tetragonal RhHf (P4/mmm) by optB88-vdW → volume 17.5 Å³ per atom [measured: RhHf (Pm-3m): volume = 16.80 Å³/atom (diffraction)]
orthorhombic monochlorosilane (Cmc2<sub>1</sub>) by vdW-DF → volume 17.0 Å³ per atom